Simulation summary

At the HSEsol level, delafossite LuAgO2 (under 1.5 GPa pressure) shows a theoretical electronic band gap of 3.48 eV.
According to HSE06@PBE, the sodium lithium sulfide NaLiS2 [P63/mmc, No. 194] (+3% (0001) biaxial strain, out-of-plane dimension fixed) has a theoretical electronic band gap of 2.12 eV.
At the MACE-MPA-0 (machine-learned potential) level, the hafnium niobium nitride Hf3Nb5N8 [Fmm2, No. 42] shows a lowest zone-center optical phonon frequency (negative if imaginary) of 96.17 cm-1.
Experiment gives TiO2 (P42/mnm) at ambient pressure a volume of 10.38 Å³/atom (diffraction). According to SevenNet-0+D3(BJ) (machine-learned potential), the titanium oxide TiO2 [P42/nmc, No. 137] (under 6 GPa pressure) has a cell volume per atom of 9.4 Å3/atom.